Simulation summary

r²SCAN run on LiScAgGa (I-4m2, No. 119) finished: atomic volume = 16.5 Å³/atom
SG4 run on SnHf2SiO8 (Cmmm, No. 65), keeping the SnGe2SiO8 lattice finished: calculated Eg = 2.37 eV
r²SCAN run on delafossite PdCoO2 (R-3m, No. 166), applied [11-20]–[1-100] shear of +2.4% finished: electrical resistivity at 300 K = 4.9 uOhm cm; vs observed: unstrained PdCoO2 (delafossite, R-3m): resistivity 2.6 μΩ cm (in the basal plane, 300 K, transport)
GGA-PBEsol run on BaCaBiAsO6 (R3) finished: E_form = -2.00 eV/atom
HSE06 run on Al2CO (aluminum monoxycarbide) (R-3m, No. 166), biaxial ε∥ = +2%, (11-20) plane finished: calculated minimum direct energy gap = 1.470 eV, E_strained − E_unstrained = 10.40 meV per atom, mean in-plane stress σ∥ (positive = tensile) = 8.119 GPa
MS-B86bl run on TaSi5C6 (P3m1, No. 156) finished: calculated Eg = 0.00 eV
r²SCAN run on Fe2As2O7 (C2/m, No. 12) (remark: doubtful: it relaxed to a cell whose proportions differ from the given one's by over 8%) finished: highest spin moment of any atom = 3.583 μB
LDA run on YAu2Al (Fm-3m, No. 225), keeping the YAu2In lattice finished: lowest zone-center optical phonon frequency (negative if imaginary) = 56.40 cm⁻¹
GGA-PBEsol run on InB3As2Sb2 (R3m, No. 160) finished: lowest zone-center optical phonon frequency (negative if imaginary) = 40.05 cm⁻¹
GGA-PBEsol run on HfSnO4 (I-4m2, No. 119), biaxial ε∥ = -0.8%, (110) plane (remark: without LO-TO splitting) finished: ω_max(Γ) = 713 cm⁻¹
LDA run on HfTi3Ta4Ge4 (I4mm) (remark: doubtful: it includes the strain energy of another functional's geometry) finished: HfTaGe–TiTaGe mixing energy (P4/nmm endmembers as reference) = 7.842 meV per atom
GGA-PBEsol run on BaPtGa3 (I4mm, No. 107) finished: atomic volume = 21.3 Å³/atom
r²SCANh run on NaAgTe (P6_3/mmc, No. 194) finished: calculated minimum direct energy gap = 1.238 eV
r²SCAN+SOC run on Fr2KYI6 (Fm-3m, No. 225), keeping the Fr2KYBr6 lattice finished: calculated minimum direct energy gap = 3.349 eV
r²SCAN run on K2Ag2TiSe4 (C222, No. 21) finished: E_form = -1.07 eV/atom
GGA-PBEsol run on Cs2InP (Amm2, No. 38) (remark: doubtful: the gap is so narrow that the bands may be inverted) finished: hole eff. mass (directional harmonic avg.) = 1.036 mₑ